## CdZn5S4Te2 (space group P3m1), neutral Zn vacancy (site 5 of 5), supercell of 36 atoms
LDA results
computed widest gap near the Fermi level: 0.686 eV
computed gap between filled and empty levels: 0.000 eV

## Cu3Nb2O8 (space group P-1), Sc substituting for Cu (site 2 of 2), 16.7% Sc
HSE results
remark: not the ground state; doubtful
computed widest gap near the Fermi level: 1.946 eV
experimental value: Cu3Nb2O8 (P-1): band gap 2.5 eV (film, 145 nm, 295 K, UV-vis absorption edge)

## La2YAlO6 (space group R-3), Lu substituting for Y, 1 in 4
GGA-PBEsol results
computed widest gap near the Fermi level: 4.290 eV
computed gap between filled and empty levels: 4.290 eV

## ordered Sc0.5Ga0.125Al0.375N (space group Cm), Y atom occupying a Sc lattice site (site 4 of 4), substituted fraction x = 1/8
RS-DDH results
computed widest gap near the Fermi level: 4.054 eV
computed gap between filled and empty levels: 4.054 eV

## Ba2HgS3 (space group Pnma)
HSE results
computed widest gap near the Fermi level: 2.364 eV
computed gap between filled and empty levels: 2.364 eV

## AlSCl (space group P21/m), Si atom occupying an Al lattice site, substituted fraction x = 1/8
B3LYP results
computed widest gap near the Fermi level: 2.510 eV
computed gap between filled and empty levels: 1.551 eV
net spin moment of the cell: 1 μB
largest spin moment on one atom: 0.233 μB

## Cd5Hg2S6Se (space group Imm2), neutral Cd vacancy (site 3 of 5), supercell of 28 atoms
HSE results
remark: doubtful: the moment doesn't fit the electron count, so bands are partly filled on this k-mesh
computed widest gap near the Fermi level: 0.638 eV
computed gap between filled and empty levels: 0.000 eV
net spin moment of the cell: 1.25 μB
largest spin moment on one atom: 0.325 μB

## ordered Ga0.25Al0.75N (space group R3m), As atom occupying a N lattice site (site 6 of 8), dopant: As, 4.17%
PBEsol+D3(BJ) results
computed widest gap near the Fermi level: 1.962 eV
computed gap between filled and empty levels: 1.962 eV
experimental value: Ga0.25Al0.75N (alloy, wurtzite, P63mc): band gap 5.25 eV (film, 300 K, deep-UV photoluminescence)

## monoclinic AlNbO4 (space group C2/m)
HSE results
computed widest gap near the Fermi level: 5.117 eV
computed gap between filled and empty levels: 5.117 eV

## Hf2Zr2SSe7 (space group P3m1)
HSE06+D3(BJ) results
computed widest gap near the Fermi level: 1.023 eV
computed gap between filled and empty levels: 1.023 eV

## delafossite CuInO2
r2SCAN0 results
computed widest gap near the Fermi level: 2.674 eV
computed gap between filled and empty levels: 2.674 eV

## perovskite RbUO3, Cs atom occupying a Rb lattice site, substituted fraction x = 1/8
TASK results
computed widest gap near the Fermi level: 1.891 eV
computed gap between filled and empty levels: 1.115 eV

## zinc-blende CdTe (space group F-43m), Pd substituting for Cd, 1 in 16
GGA-PBEsol results
remark: doubtful
computed widest gap near the Fermi level: 0.286 eV
experimental value: CdTe (F-43m): band gap 1.4 eV (p-type electrode)

## ordered Cd0.625Hg0.375S0.5Se0.5 (space group R3m), As atom occupying a Se lattice site (site 2 of 4), substituted fraction x = 1/12
HSE results
computed widest gap near the Fermi level: 0.328 eV
computed gap between filled and empty levels: 0.000 eV

## ordered Ga0.8Al0.2N (space group Imm2), O atom occupying a N lattice site (next to 4 Ga), substituted fraction x = 1/25
GGA-PBEsol results
computed widest gap near the Fermi level: 1.912 eV
computed gap between filled and empty levels: 0.000 eV
experimental value: Ga0.8Al0.2N (alloy, P63mc): optical gap 3.88 eV (film, 298 K, n-type, on sapphire, transmission cut-off near 320 nm, optical transmission)

## KLaS2 (space group R-3m), Ti atom occupying a La lattice site, substituted fraction x = 1/7
HISS results
computed widest gap near the Fermi level: 3.440 eV
computed gap between filled and empty levels: 3.440 eV
net spin moment of the cell: 1 μB
largest spin moment on one atom: 0.935 μB
experimental value: KLaS2 (R-3m): band gap 3.82 eV (doped, band edge in photoluminescence excitation)

## pyrochlore In2Si2O7
HSE results
computed widest gap near the Fermi level: 3.777 eV
computed gap between filled and empty levels: 3.777 eV

## zinc-blende GaP (space group F-43m), Ru substituting for Ga, 1 in 27
r2SCAN+rVV10 results
remark: doubtful: the moment doesn't fit the electron count, so bands are partly filled on this k-mesh
computed widest gap near the Fermi level: 0.435 eV
computed gap between filled and empty levels: 0.000 eV
experimental value: undoped GaP (zincblende, F-43m): band gap 2.2 eV (300 K)

## γ-CuMoO4, Ag atom occupying a Cu lattice site (site 2 of 3), substituted fraction x = 1/6
SOGGA11-X results
remark: doubtful
computed widest gap near the Fermi level: 4.057 eV
computed gap between filled and empty levels: 4.057 eV
net spin moment of the cell: 2 μB
largest spin moment on one atom: 0.812 μB

## Ge7SSe5Te (space group Cm)
GGA-PBEsol results
computed widest gap near the Fermi level: 0.233 eV
computed gap between filled and empty levels: 0.233 eV

## CuTa2O6 (space group Imm2), Ag atom occupying a Cu lattice site, substituted fraction x = 1/4
PBE0 results
remark: doubtful
computed widest gap near the Fermi level: 2.600 eV
experimental value: undoped CuTa2O6 (phase not stated): band gap 2.4 eV

## Ba2ZnAsSb (space group P21/m)
DD-RSH-CAM results
computed widest gap near the Fermi level: 1.033 eV
computed gap between filled and empty levels: 1.033 eV

## ordered Hf0.25Zr0.25Ti0.5Se2, free-standing 2D crystal
r²SCAN results
computed widest gap near the Fermi level: 0.244 eV
computed gap between filled and empty levels: 0.244 eV

## ordered In0.5Ga0.5N (space group Pm), Zn atom occupying an In lattice site (site 2 of 3), substituted fraction x = 1/6
HSE results
computed widest gap near the Fermi level: 1.351 eV
computed gap between filled and empty levels: 0.000 eV
experimental value: In0.5Ga0.5N (alloy, wurtzite, P63mc): band gap 1.75 eV (film, 295 K, optical absorption)